Q: What does PBE give for KLaMgMoO6 in F-43m, no. 216?
A: The lowest optical phonon at the zone centre (negative if imaginary) is -190.2 cm⁻¹.

Experimentally, TaN (P6/mmm) has a volume of 11.31 Å³/atom (diffraction).
Task: estimate the rVV10 result for delta-TaN in Fm-3m.
Answer: volume 11.1 Å³/atom

Q: What does PBE give for Al3Y2Zr3 in Amm2, no. 38 (under biaxial strain of -1% in the (010) plane)?
A: The density of states within about 0.2 eV of the Fermi level is 0.833 states/eV per atom, the energy relative to the unstrained cell is 0.663 meV/atom and the mean in-plane stress, positive in tension is -0.633 GPa.

Q: What does PBE give for Co9ErSi4 in I4/mcm, no. 140?
A: The lattice constant a is 7.682 Å and the lattice constant c is 11.42 Å.

Task: estimate the PBEsol result for Ge2Si2TiW in C2, no. 5.
Answer: volume 14.4 Å³/atom

Task: estimate the SevenNet-l3i5 (machine-learned potential) result for CdSe2Zn in R3m, no. 160.
Answer: volume 26.7 Å³/atom

Task: estimate the PET-OMAD-S (machine-learned potential) result for TeZn in F-43m, no. 216 (under biaxial strain of +0.8% in the (001) plane).
Answer: energy relative to the unstrained cell 0.684 meV/atom and mean in-plane stress, positive in tension 0.491 GPa

Task: estimate the PW91 result for HfNb in Cmmm.
Answer: density of states within about 0.2 eV of the Fermi level 1.657 states/eV per atom and mean Fermi velocity 4.107 10⁵ m/s